Computed values

PET-OMAD-S (machine-learned potential) predicts that CdAuAgMgCa in C222₁, orthorhombic has a lowest optical phonon at the zone centre (negative if imaginary) of 23.62 cm⁻¹.

In experiments on unstrained NbS2 (3-layer polytype, R3m), the highest zone-centre phonon is 450 cm⁻¹ (Raman spectroscopy). rVV10 predicts that niobium disulfide in R3m, rhombohedral (fixed NbSe₂ cell) (remark: without LO-TO splitting) has a top optical phonon of 352 cm-1.

DFT (r2SCAN) predicts that Al₃GaSb₃As in Pmm2, orthorhombic has a volume of 27.6 Å³/atom.

BLYP gives SnGe₇C₄ in P3m1, trigonal an energy of formation of 0.64 eV/atom.

DFT (r2SCAN) gives SnRh₃ in Pm-3m, cubic a density of states within about 0.2 eV of the Fermi level of 0.926 states/eV per atom, a mean Fermi velocity of 3.530 10⁵ m/s, a Drude plasma energy (mean over directions) of 4.979 eV, a resistivity times mean free path, ρλ (mean over directions) of 8.732 10⁻¹⁶ Ω m² and an energy relative to the P63/mmc structure of 21.59 meV/atom.

PET-OMat-S (machine-learned potential) predicts that MgPt4ZnSb in P4/mmm has a bulk modulus of 144 GPa.

PET-OMat-S+D3(BJ) (machine-learned potential) gives NaLi2InP2 in P-3m1 (remark: without LO-TO splitting) a top optical phonon of 467 cm-1.

r²SCAN+SOC predicts that Al₄Cu₄MoV₃ in I4mm, tetragonal has a volume of 13.5 Å³/atom.

PET-OMat-S (machine-learned potential) gives BiTi₂ in I4/mmm, tetragonal (+3% (100) biaxial strain) (remark: without LO-TO splitting) a top optical phonon of 259 cm-1.

r²SCAN+D3(BJ)-ATM predicts that TiBaN₂ in I-42d, tetragonal has a volume of 16.9 Å³/atom.

DFT (r2SCAN) predicts that TaMoAu2 in Pmmm (on the lattice of TaMoIr2) has a mean distance to the nearest neighbour of 2.762 Å and a mean distance from the Au site to its 12 nearest neighbours of 2.785 Å.

r²SCAN+rVV10 gives Mo₂STe₃ in P-3m1, trigonal (-1% (0001) biaxial strain) a strain normal to the (0001) plane of 0.512 %.

WC gives InCr₂ in I4/mmm, tetragonal a computed band gap of 0.00 eV.

DFT (r2SCAN) gives Sn₈AgCu in C222, orthorhombic a computed band gap of 0.00 eV.

hybrid DFT (HSE06) predicts that Ag₂Ba₂AsSb in P-6m2, hexagonal has an elastic Debye temperature of 228.4 K.

PBEsol+D3(BJ) predicts that BiK₂LiI₆ in R3, rhombohedral has a volume of 37.4 Å³/atom.

r²SCAN-L predicts that NiFe₂Mn in I4/mmm, tetragonal (biaxially strained by +2% in the (001) plane, cell otherwise fixed) has a net moment of 2.18 μB/atom.

DFT (r2SCAN) predicts that potassium hexachloroplumbate in P-3m1, trigonal has an energy of formation of -1.50 eV/atom.

DFT (r2SCAN) gives Fe2P-type Pd₂Ge (strained +3.6% in shear between [0001] and [11-20]) a lowest optical phonon at the zone centre (negative if imaginary) of 54.69 cm⁻¹.

hybrid DFT (HSE06) predicts that GaY₃N in Pm-3m, cubic ([001] axis strained uniaxially by +0.8%) has a volume of 21.3 Å³/atom.

Measurements on HfS2 (hexagonal, P-3m1) find a density of 6.03 g/cm³ (theoretical density). DFT (r2SCAN) gives hafnium disulfide in C2/m, monoclinic a density of 5.950 g/cm³, a mean distance to the nearest neighbour of 2.519 Å, a lattice constant a of 18.68 Å, a lattice constant b of 3.678 Å, a lattice constant c of 5.915 Å and a β of the conventional cell of 90.42 °.

As measured, unstrained SiC (phase not stated, 6-layer polytype) has a static permittivity of 9.7 (given for both 3C and 6H polytypes). DFT (r2SCAN) predicts that 33R-silicon carbide (+1.5% (0001) biaxial strain) has a static permittivity of 10.1.

DFT-PBEsol gives TiCu₂Te₃ in Imm2, orthorhombic a shear modulus (Hill average) of 7.97 GPa, a Young's modulus (Hill average) of 22.90 GPa, a Poisson's ratio (Hill average) of 0.437, a longitudinal speed of sound in a polycrystal of 3.478 km/s, a transverse speed of sound in a polycrystal of 1.166 km/s and an elastic Debye temperature of 132.7 K.

PBEsol+D3(BJ) predicts that InRbCsBr₅ in Pmmm, orthorhombic (remark: doubtful) has a hole mass (harmonic mean over directions) of 0.939 m_e.